First-principles data

Calculations on Li2HfO3 in C2/m with LDA yield a lattice parameter a of 9.338 angstrom, a lattice constant b of 4.131 angstrom, a c-axis length of 3.159 angstrom, a ρ_calc of 6.551 g cm⁻³, a mean nearest-neighbour (NN) spacing of 1.943 angstrom and a β (conventional cell) of 90.28 degrees. Measurements on Li2HfO3 (Cc) find a density of 6.54 g/cm³ (directly measured, not X-ray density).
With r²SCAN+rVV10, we obtain for an indium atom occupying a tungsten lattice site in WNbS2Te2 in #187 (sublattice concentration 1/4) a lattice parameter a of 3.474 angstrom, a c-axis length of 13.23 angstrom, an average distance from the dopant site to its 6 nearest neighbors of 2.630 angstrom and a per-atom volume change ΔV/V0 of 4.753 %.
With PBEsol, we obtain for a silver atom occupying a thallium lattice site in TlMo3Se3 in #176 (sublattice concentration 1/4) a lattice parameter a of 8.713 angstrom, a c-axis length of 4.483 angstrom, an average distance from the dopant site to its 12 nearest neighbors of 3.443 angstrom and a per-atom volume change ΔV/V0 of -0.683 %.
Calculations on ZrS2 in #29 with r2SCAN yield a lattice parameter a of 6.431 angstrom, a lattice constant b of 6.102 angstrom, a c-axis length of 6.177 angstrom, a ρ_calc of 4.257 g cm⁻³, a mean nearest-neighbour (NN) spacing of 2.539 angstrom and a smallest interatomic separation of 2.494 angstrom. When ZrS2 (P-3m1) is measured, the density is 3.82 g/cm³ (pycnometry).
With PBE, we obtain for a selenium atom occupying a phosphorus lattice site (site 2 of 4) in ordered In0.25Ga0.75P in #160 (sublattice concentration 1/16) a lattice parameter a of 4.008 angstrom, a c-axis length of 39.09 angstrom, an average distance from the dopant site to its 4 nearest neighbors of 2.589 angstrom and a per-atom volume change ΔV/V0 of 1.999 %.
With PBEsol, we obtain for SrCu2Sb2 in P4/nmm a lattice parameter a of 4.524 angstrom, a c-axis length of 10.66 angstrom, a ρ_calc of 6.974 g cm⁻³, a mean nearest-neighbour (NN) spacing of 2.756 angstrom and a smallest interatomic separation of 2.542 angstrom. As measured, it has a = 4.516, c = 10.901 Å (CaBe2Ge2-type tetragonal, 300 K, powder XRD).
Calculations on MoRe3O12 in #123 with r2SCAN yield a lattice parameter a of 5.311 angstrom and a c-axis length of 7.514 angstrom.
Calculations on a vanadium atom occupying a hafnium lattice site in TiZrHfN3 in #156 (sublattice concentration 1/4) with r2SCAN yield a lattice parameter a of 3.137 angstrom, a c-axis length of 7.651 angstrom, an average distance from the dopant site to its 6 nearest neighbors of 2.210 angstrom and a per-atom volume change ΔV/V0 of -1.874 %.
Calculations on a zirconium atom occupying a hafnium lattice site in Fe2Hf in #227 (sublattice concentration 1/8) with PBEsol yield a lattice parameter a of 6.889 angstrom, an average distance from the dopant site to its 16 nearest neighbors of 2.894 angstrom and a per-atom volume change ΔV/V0 of 0.184 %.
Calculations on HfZrTi2Si4 in Pm with PBEsol yield a lattice parameter a of 5.121 angstrom, a lattice constant b of 3.692 angstrom, a c-axis length of 6.671 angstrom, a ρ_calc of 6.291 g cm⁻³, a mean nearest-neighbour (NN) spacing of 2.519 angstrom and an average distance from Hf to its 7 nearest neighbors of 2.738 angstrom.
Calculations on Ga3SbS4 in #139 with PBEsol yield a lattice parameter a of 5.384 angstrom, a c-axis length of 10.62 angstrom, a ρ_calc of 4.954 g cm⁻³, a mean nearest-neighbour (NN) spacing of 2.635 angstrom and a smallest interatomic separation of 2.591 angstrom.
Calculations on MgCl2 in #51 with r²SCAN+D3(BJ) yield a lattice parameter a of 6.187 angstrom, a lattice constant b of 3.586 angstrom, a c-axis length of 6.039 angstrom, a ρ_calc of 2.359 g cm⁻³, a mean nearest-neighbour (NN) spacing of 2.440 angstrom and an average spacing between neighboring layers of 6.039 angstrom. In the lab, MgCl2 (rhombohedral, R-3m) shows a density of 2.32 g/cm³.
Calculations on an aluminum atom occupying an iron lattice site (next to 2 Co, 4 Ni and 6 Pt) in Ni3Pt5CoFe3 in #10 (doped with 16.7% aluminum) with PBE yield a lattice parameter a of 5.308 angstrom, a lattice constant b of 3.809 angstrom, a c-axis length of 8.257 angstrom, an average distance from the dopant site to its 12 nearest neighbors of 2.673 angstrom and a per-atom volume change ΔV/V0 of 0.091 %.
Calculations on a rhenium atom occupying a molybdenum lattice site (next to 4 Mo and 4 W) in ordered W0.625Mo0.375 in #12 (doped with 16.7% rhenium) with PBEsol yield a lattice parameter a of 5.446 angstrom, a lattice constant b of 17.79 angstrom, a c-axis length of 2.723 angstrom, an average distance from the dopant site to its 8 nearest neighbors of 2.720 angstrom and a per-atom volume change ΔV/V0 of -0.357 %.
Calculations on an arsenic atom occupying a selenium lattice site (site 4 of 4) in TaSSe in #156 (doped with 25% arsenic) with PBE+D3(BJ) yield a lattice parameter a of 3.321 angstrom, a c-axis length of 24.96 angstrom, an average distance from the dopant site to its 3 nearest neighbors of 2.779 angstrom and a per-atom volume change ΔV/V0 of -1.249 %.
Calculations on rhombohedral Bi2Se3 in #166 with PBE+D3(BJ) yield a lattice parameter a of 4.141 angstrom, a c-axis length of 28.38 angstrom, a ρ_calc of 7.741 g cm⁻³, a mean nearest-neighbour (NN) spacing of 2.903 angstrom and an average spacing between neighboring layers of 9.460 angstrom. In the lab, it shows a = 4.136, c = 28.615 Å (rhombohedral tetradymite-type, hexagonal setting) and a density of 7.27 g/cm³ (solid at its melting point).
Calculations on a gallium atom occupying an aluminum lattice site in Al2Zn in #164 (-3% (0001) biaxial strain ({111} of the parent cubic lattice), 12.5% Ga-doped) with PBE yield a lattice parameter a of 2.741 angstrom, a c-axis length of 7.186 angstrom, an average distance from the dopant site to its 12 nearest neighbors of 2.817 angstrom and a per-atom volume change ΔV/V0 of 0.423 %.
With PBEsol, we obtain for Ti8C5 in R-3m a lattice parameter a of 6.076 angstrom and a c-axis length of 14.73 angstrom. In the lab, it shows a = 6.115, c = 14.9 Å (trigonal ordered).
Calculations on Au2CuSn3 in R-3c with PBEsol yield a lattice parameter a of 7.432 angstrom, a c-axis length of 15.98 angstrom, a ρ_calc of 10.60 g cm⁻³, a mean nearest-neighbour (NN) spacing of 2.685 angstrom and a smallest interatomic separation of 2.600 angstrom.
Calculations on MoPt2-type Pt2V in #71 with PBE yield a lattice parameter a of 2.744 angstrom, a lattice constant b of 3.826 angstrom, a c-axis length of 8.412 angstrom, a ρ_calc of 16.59 g cm⁻³, a mean nearest-neighbour (NN) spacing of 2.707 angstrom and a smallest interatomic separation of 2.703 angstrom. Experiment gives it a = 2.724 Å (X-ray powder diffraction, on the paper's own axes).
Calculations on Nb2CN in #164 with PBEsol yield a lattice parameter a of 3.013 angstrom, a c-axis length of 5.428 angstrom, a ρ_calc of 8.242 g cm⁻³, a mean nearest-neighbour (NN) spacing of 2.198 angstrom and a smallest interatomic separation of 2.190 angstrom.
Calculations on Al4PAs3 in Pmm2 with PBE yield a lattice parameter a of 4.017 angstrom, a lattice constant b of 8.037 angstrom and a c-axis length of 5.670 angstrom.
With PBE, we obtain for Al2PtCo in #123 a lattice parameter a of 2.999 angstrom and a c-axis length of 5.885 angstrom.
With PBE, we obtain for MgAg2Al in Fm-3m a lattice parameter a of 6.520 angstrom.
Calculations on ordered Sn0.5Si0.5C in #186 with PBE yield a lattice parameter a of 3.342 angstrom and a c-axis length of 11.04 angstrom.
Calculations on CoFe2Mn2 in #8 with PBEsol yield a lattice parameter a of 8.067 angstrom, a lattice constant b of 2.415 angstrom, a c-axis length of 5.954 angstrom, a ρ_calc of 9.192 g cm⁻³, a mean nearest-neighbour (NN) spacing of 2.413 angstrom and a β (conventional cell) of 119.1 degrees.
Calculations on orthorhombic Ni2Si with PBE yield a lattice parameter a of 5.013 angstrom, a lattice constant b of 3.733 angstrom, a c-axis length of 7.080 angstrom, a ρ_calc of 7.295 g cm⁻³, a mean nearest-neighbour (NN) spacing of 2.324 angstrom and a smallest interatomic separation of 2.312 angstrom. In the lab, it shows a = 4.99, b = 3.72, c = 7.06 Å (diffraction, on the paper's own axes) and a density of 7.23 g/cm³ (orthorhombic).
Calculations on a niobium atom occupying a tantalum lattice site (next to 4 Mo, 5 Ta and 5 W) in MoW2Ta2 in #107 (biaxial ε∥ = +3% on (001), 25% Nb) with PBE yield a lattice parameter a of 3.319 angstrom, a c-axis length of 15.78 angstrom, an average distance from the dopant site to its 14 nearest neighbors of 3.018 angstrom and a per-atom volume change ΔV/V0 of -0.058 %.
With PBE, we obtain for Ge substituting for As in TaAs in I41md (1 in 18) a lattice parameter a of 3.467 angstrom, a c-axis length of 11.74 angstrom, an average distance from the dopant site to its 6 nearest neighbors of 2.636 angstrom and a per-atom volume change ΔV/V0 of -0.018 %.
With PBE+D3(BJ), we obtain for a lead atom occupying a gallium lattice site in ordered In0.75Ga0.25Se in #8 (+1% biaxial strain in the (10-10) plane, 1/4 doping) a lattice parameter a of 6.945 angstrom, a lattice constant b of 4.005 angstrom, a c-axis length of 16.64 angstrom, an average distance from the dopant site to its 4 nearest neighbors of 2.861 angstrom and a per-atom volume change ΔV/V0 of 1.515 %.
With PBE, we obtain for Fe3CoB2 in Fmm2 a lattice parameter a of 4.211 angstrom, a lattice constant b of 7.085 angstrom, a c-axis length of 7.147 angstrom, a ρ_calc of 7.727 g cm⁻³, a mean nearest-neighbour (NN) spacing of 2.136 angstrom and a smallest interatomic separation of 2.106 angstrom.
With PBE, we obtain for a selenium atom occupying an antimony lattice site (site 2 of 5) in AlB4Sb5 in #8 (sublattice concentration 1/15) a lattice parameter a of 6.628 angstrom, a lattice constant b of 3.824 angstrom, a c-axis length of 16.14 angstrom, an average distance from the dopant site to its 4 nearest neighbors of 2.276 angstrom and a per-atom volume change ΔV/V0 of -0.863 %.